{"compound": "Sr2CaZn9", "space_group": "C2/m, no. 12", "method": "SevenNet-l3i5 (machine-learned potential)", "atomic volume [Å³ per atom]": 20.5}
{"compound": "diplatinum silicide (Pt2Si)", "space_group": "P31m, no. 157", "method": "WC", "mean density of states in a window of roughly ±0.4 eV centred on EF [states/eV per atom]": 0.218}
{"compound": "Ba2MgAu6Al", "space_group": "R-3m", "system": "(10-10) surface, 7.9 Å film", "method": "HSE06", "mean density of states in a window of roughly ±0.2 eV centred on EF [states/eV per atom]": 0.300}
{"compound": "MgRh2BiO6", "space_group": "R3", "system": "neutral O vacancy (3-fold site), 40-atom cell", "method": "r2SCAN", "remark": "doubtful: the average over energy may be far from the value at the Fermi level itself, and can even change the other way", "mean density of states in a window of roughly ±0.4 eV centred on EF [states/eV per atom]": 0.295}
{"compound": "Ni9Zn2Sb", "space_group": "P4/mmm, no. 123", "system": "neutral missing zinc atom (V_Zn), 48-atom cell, from the pure elements", "method": "SOGGA", "remark": "doubtful: it includes the strain energy of another functional's geometry", "formation energy [eV]": 2.85}
{"compound": "TiTaCo2", "space_group": "P4/mmm, no. 123", "system": "neutral missing cobalt atom (V_Co), 32-atom cell, from the pure elements", "method": "PBEsol", "formation energy [eV]": 1.70}
{"compound": "Zn2MnPN4", "space_group": "Fmm2, no. 42", "system": "aluminum replacing zinc (Al_Zn), 1 in 8", "method": "SOGGA", "calculated max. energy gap near EF [eV]": 0.416, "calculated ε(lowest unoccupied) − ε(highest occupied) [eV]": 0.000}
{"compound": "Heusler VRu2Ga", "system": "(110) facet, 8.4 Å film", "method": "HSE06", "calculated Eg [eV]": 0.00}
{"compound": "ilmenite cadmium metastannate", "system": "neutral cadmium antisite on the tin site (Cd_Sn), 40-atom cell", "method": "Hartree-Fock", "remark": "doubtful", "calculated max. energy gap near EF [eV]": 7.386, "experiment": "undoped CdSnO3 (ilmenite, R-3): band gap 3.07 eV"}
{"compound": "In4Ga4As3Sb5", "space_group": "P1, no. 1", "system": "neutral missing gallium atom (V_Ga) (site 3 of 4), 32-atom cell", "method": "PBEsol", "calculated ε(lowest unoccupied) − ε(highest occupied) [eV]": 0.000}
{"compound": "selenium monosulfide (SeS)", "space_group": "P2_12_12_1, no. 19", "system": "phosphorus replacing sulfur (P_S) (site 2 of 2), 1 in 16", "method": "vdW-DF-C09", "calculated max. energy gap near EF [eV]": 0.843, "calculated ε(lowest unoccupied) − ε(highest occupied) [eV]": 0.068}
{"compound": "Ag2TlAsS4", "space_group": "I222, no. 23", "system": "(100) facet, 10.0 Å film", "method": "HISS", "remark": "doubtful: the cells may differ in a second way, such as a distortion that only some of them made, so their differences needn't come from the stated change", "electron affinity [eV]": 3.77}
{"compound": "CuF3", "space_group": "C2/m", "system": "sheet, 2 layers", "method": "HISS", "magnetic moment per atom [μ_B/atom]": 0.50}
{"compound": "MgSn3", "space_group": "I4/mmm", "method": "r2SCAN+SOC", "mean density of states in a window of roughly ±0.4 eV centred on EF [states/eV per atom]": 0.476}
{"compound": "MgBeGe2P3Sb", "space_group": "P1, no. 1", "method": "r2SCAN-L", "formation energy from the elements [eV atom⁻¹]": -0.21}
{"compound": "vanadium diselenide (VSe2)", "space_group": "P-6m2, no. 187", "system": "2D form, 1 layer", "method": "LDA", "magnetic moment per atom [μ_B/atom]": 0.27}
{"compound": "Rb4IrO4", "space_group": "I4/m", "system": "(100) surface, 4.1 Å film", "method": "LDA", "remark": "not the ground state", "largest atomic spin magnetic moment [μB]": 1.441}
{"compound": "Hg2Zn4S2Te3Se", "space_group": "Cm", "method": "HSE06", "calculated Eg [eV]": 0.59}
{"compound": "barium yttrium oxide (BaY2O4)", "space_group": "Fd-3m, no. 227", "system": "cesium replacing barium (Cs_Ba), 1 in 8", "method": "HSE06", "remark": "doubtful: the run may have ended in a false, metastable or unconverged electronic or spin state", "ΔE_sub [eV]": 6.14}
{"compound": "La6Ag3Au", "space_group": "Amm2, no. 38", "method": "MACE-MPA-0 (machine-learned potential)", "atomic volume [Å³ per atom]": 29.5}
{"compound": "RbAgS3", "system": "thin (001)-oriented layer, about 10 Å thick (on the ordered crystal's own axes), with Se for the outermost S", "method": "vdW-DF2", "electron affinity [eV]": 3.57}
{"compound": "RhNi3Si2", "space_group": "Pmc2_1, no. 26", "system": "(110) facet, 9.6 Å film", "method": "WC", "remark": "doubtful: it includes the strain energy of another functional's geometry", "γ_surf [J/m²]": 2.84}
{"compound": "LaZnSi", "space_group": "P6_3/mmc, no. 194", "system": "(11-20) facet, 8.3 Å film", "method": "HSE12s", "WF [eV]": 3.37}
{"compound": "palmierite-type barium orthovanadate", "method": "HSE06", "cell parameter a [Å]": 5.806, "lattice parameter c [Å]": 21.26, "experiment": "a = 5.762, c = 21.287 Å (diffraction)"}
{"compound": "Ti6CN", "space_group": "P-31c, no. 163", "system": "neutral missing titanium atom (V_Ti), 48-atom cell, from the pure elements", "method": "HSE06", "remark": "doubtful: it includes the strain energy of another functional's geometry", "formation energy [eV]": 4.11}
{"compound": "Ba3Zn4Ge2", "space_group": "C2/m, no. 12", "system": "(010) facet, 4.4 Å film", "method": "HSE06", "remark": "doubtful: it includes the strain energy of another functional's geometry", "γ_surf [J/m²]": 0.62}
{"compound": "Ca2Cu3Zn", "space_group": "P6_3/mmc, no. 194", "system": "(10-10) facet, 13.8 Å film", "method": "r2SCAN", "average nearest-neighbour interatomic distance [Å]": 2.669, "film thickness t from the outermost nuclear positions [Å]": 12.71, "minimum nearest-neighbour distance [Å]": 2.437}
{"compound": "SrMg2Zn2", "space_group": "I4/mmm", "system": "neutral N interstitial, 25-atom cell, from the pure elements", "method": "rMS-RPBEl", "remark": "doubtful: it includes the strain energy of another functional's geometry", "formation energy [eV]": -0.28}
{"compound": "Ba3SrCu2As2O2", "space_group": "Pm", "method": "PBEsol", "B0 [GPa]": 55}
{"compound": "alpha-PbO2-type germanium dioxide", "space_group": "Pbcn, no. 60", "system": "selenium replacing oxygen (Se_O), 1 in 16", "method": "GW (G₀W₀@r2SCAN)", "calculated max. energy gap near EF [eV]": 2.259, "calculated ε(lowest unoccupied) − ε(highest occupied) [eV]": 2.259, "experiment": "undoped GeO2 (rutile, P42/mnm): band gap 4.68 eV (10 K, optical absorption)"}
{"compound": "CsCu4Se3", "space_group": "P4/mmm, no. 123", "system": "neutral missing selenium atom (V_Se) (4-fold site), 32-atom cell, from the pure elements", "method": "rev-vdW-DF2", "remark": "doubtful: it includes the strain energy of another functional's geometry", "formation energy [eV]": 2.19}
{"compound": "YbPdPb", "space_group": "P-62m, no. 189", "method": "HSE12s", "mean density of states in a window of roughly ±0.4 eV centred on EF [states/eV per atom]": 0.377}